First-principles data

| crystal | space group | functional | ΔEf [eV/atom] | experiment |
|---|---|---|---|---|
| C15 Laves phase CeIr2 | - | PET-OMat (a learned potential that was trained on PBE), at its own relaxed structure and not DFT's | -0.8 | - |
| LiTi2O4 spinel | - | LAK | -3.1 | - |
| RbSc(SeO3)2 | P63mc | DFT (PBE) | -1.7 | - |
| low-barium disilicate | - | DFT-LDA | -3.3 | formation enthalpy -2553 kJ/mol (298 K, calorimetry) |